Task: estimate the r²SCAN + spin-orbit coupling result for orthorhombic Rb2Pt3S4 [Fmmm, No. 69].
Answer: S (undoped, 900 K) -435 μV K⁻¹

Experiment gives YTiO3 (Pnma) an electronic permittivity of 3.5 (along c, 25 K, far-infrared ellipsometry).
Task: estimate the DFT-HSE06 result for perovskite YTiO3 [Pnma].
Answer: high-frequency dielectric constant ε∞ 4.81, refr. index 2.19, birefringence magnitude 0.072, reflectance in the transparent region below the gap 0.140 and electronic dipole polarizability 7.76 Å³ per formula unit

Task: estimate the r²SCAN + spin-orbit coupling result for electrons in WMoS4 [Cmm2] (remark: The undoped crystal's own electrons and holes change the coefficient by 10 μV/K or more up to 10¹⁸ per cm³ at 900 K, and the second set's often at heavier doping and lower temperature too. Those values hang on the gap, and on giving electrons and holes the same relaxation time. r2SCAN usually makes a gap too narrow. HSE06 gives these bands a gap of 1.49 eV).
Answer: S at carrier concentration 1e+18 cm⁻³ and T = 600 K -687 μV K⁻¹, S at carrier concentration 1e+19 cm⁻³ and T = 600 K -490 μV K⁻¹, S at carrier concentration 1e+20 cm⁻³ and T = 600 K -300 μV K⁻¹ and S at carrier concentration 1e+21 cm⁻³ and T = 600 K -136 μV K⁻¹

Task: estimate the DFT-r2SCAN result for cubic Rb2Sr2(CO3)3 [I213, No. 199] (remark: signs depend on the cell's orientation).
Answer: d14 coefficient for second-harmonic generation -0.20 pm/V

Task: estimate the HSE06 + spin-orbit coupling result for electrons in Ag2In2SiSe6 [Cc].
Answer: S at carrier concentration 1e+18 cm⁻³ and T = 900 K -420 μV K⁻¹, S at carrier concentration 1e+19 cm⁻³ and T = 900 K -230 μV K⁻¹ and S at carrier concentration 1e+20 cm⁻³ and T = 900 K -86 μV K⁻¹

Task: estimate the DFT-r2SCAN result for rhombohedral chromium aluminium carbide [R3m, No. 160].
Answer: elastic compliance sum S11 + S12 at 0 K 2.82 1/TPa, elastic compliance S13 at 0 K -0.65 1/TPa and elastic compliance S33 at 0 K 3.34 1/TPa

Task: estimate the r²SCAN and r²SCAN+rVV10 result for Ag3NbTe2Se2 [Cmm2].
Answer: frequency of the highest polar LO mode 288 cm-1

Q: What does DFT-r2SCAN give for cubic Zr3Zn3N [Fd-3m, No. 227]?
A: The mean atomic volume is 15.8 Å3/atom.